First-principles data

When TaTl$_{2}$RbSe$_{4}$ [I-42m] is calculated with r2SCAN+rVV10, the crystal density is 6.47 g/cm³ and the atomisation energy per atom is 3.98 eV/atom.
We ran perturbation theory (r2SCAN) on GaKSbH [P3m1] (temperature: 600, bands: hse06, carriers: electrons, doping: 19) and found that its high-frequency dielectric constant ε$_{∞}$ used in the AMSET calculation is 8.0.
We ran r2SCAN meta-GGA on Ag$_{3}$LiO$_{2}$ [Ibam] and found that its hole effective mass in the heaviest direction is 3.175 m_0 and its minimum vertical separation between the two highest valence bands near the VBM is 0.26 eV.
When Ti$_{2}$CO$_{2}$ [P-3m1] is calculated with r2SCAN+rVV10 (remark: without LO-TO splitting), the highest Γ-point phonon frequency is 763 1/cm.
We ran r2SCAN+rVV10 on BaAs$_{2}$ [P2$_{1}$/c] and found that its net magnetic moment μ is 0.00 μB per atom.
When fluorite-type MgF$_{2}$ is calculated with r2SCAN meta-GGA, the E$_{f}$ is -3.68 eV/atom. When MgF2 (sellaite, P42/mnm) is measured, the formation enthalpy is -1124.2 kJ/mol (298.15 K).
When In2Ga4O9 [P-3c1] is calculated with r2SCAN meta-GGA, the conduction-band effective mass is 0.23 m_0.
When SnRbCl$_{3}$ [P2$_{1}$/m] is calculated with r2SCAN+rVV10, the E$_{f}$ is -1.68 eV/atom.
We ran derived from a calculation of effective masses (r2SCAN on HSE06+D3's structure, without spin-orbit coupling) on GaSiSe [R-3m] and found that its r²SCAN mean in-plane hole mass is 1.04 m_0.
We ran r2SCAN meta-GGA on BaMgScF7 [Amm2] (remark: without LO-TO splitting) and found that its highest Γ-point phonon frequency is 552 1/cm.
When MgZn3O4 [P3m1] is calculated with HSE06 hybrid DFT, the calculated E$_{g}$^dir is 2.93 eV, the crystal density is 4.96 g/cm³ and the signed distance to the hull of all other phases (positive above) is 21 meV atom⁻¹. When Mg0.25Zn0.75O (alloy, wurtzite, P63mc) is measured, the band gap is 3.8 eV (film, 300 K, optical absorption).
We ran GGA-PBEsol on Pt$_{2}$RbB$_{2}$ [C2/m] (wavelength: 633, thickness: 10) and found that its CIELAB b* is -11, its chroma in the L*a*b* color space is 11, its flat-surface solar absorptance is 70 %, its luminous transmittance in daylight (10 nm film) is 78 %, its hyperbolic window width ΔE is 0.85 eV and its variation of reflectance R with polarisation at 633 nm is 4 points.
When BaCd3In2 [P6/mmm] (wavelength: 633, thickness: 10) is calculated with PBE, for the best-conducting or the mean polarisation, the lowest plasmon energy for the electric field along the most conductive direction or averaged over directions is 8.33 eV.
When HgNa$_{4}$P$_{2}$ [R-3m] is calculated with optB86b-vdW, the atomic volume is 26.1 Å³ per atom. In the lab, it shows a volume of 26.32 Å³/atom (diffraction).
We ran r2SCAN+rVV10 on PtSbTe [P2$_{1}$3] and found that its E$_{f}$ is -0.43 eV/atom.
We ran r2SCAN+rVV10 on K$_{2}$TeBr$_{2}$Cl$_{4}$ [I4/m] and found that its net magnetic moment μ is 0.00 μB per atom.
We ran r2SCAN meta-GGA on BaNiS2 [P4/nmm] and found that its calculated band gap is 0.00 eV.
When NiBaSb [P-6m2] is calculated with r2SCAN meta-GGA, the crystal density is 6.27 g/cm³, the signed distance to the hull of all other phases (positive above) is 117 meV atom⁻¹, the atomisation energy per atom is 3.78 eV/atom and the total density of states (TDOS) at E$_{F}$ is 0.86 per eV per atom.
When (NO2)ClF4 [I4/mcm] is calculated with r2SCAN+D4, the calculated band gap is 2.38 eV.
We ran the Bethe-Salpeter equation (on r2SCAN's bands, from HSE06's gap) on AgLaO$_{2}$ [R-3m] (gap: HSE06) and found that its excitation energy of the lowest bright exciton (using the HSE06 band gap) is 3.71 eV.
We ran r2SCAN+rVV10 on CsLaSe2 [R-3m] and found that its atomic volume is 35.7 Å³ per atom.
When RbZnPO4 [P21] is calculated with r2SCAN+rVV10, the crystal density is 3.92 g/cm³, the signed distance to the hull of all other phases (positive above) is -65 meV atom⁻¹ and the atomisation energy per atom is 4.84 eV/atom.
When ZnAg$_{2}$Cl$_{4}$ [Pmn2$_{1}$] is calculated with r2SCAN, static, by perturbation theory, the powder d$_{eff}$ in the static limit is 1.13 pm/V and the static second-harmonic d coefficient for like polarizations in the most favorable direction is 1.69 pm/V.
When Ga$_{6}$Cu$_{2}$Ag$_{2}$O$_{9}$ [P2$_{1}$/m] is calculated with r2SCAN meta-GGA, the atomic volume is 11.6 Å³ per atom.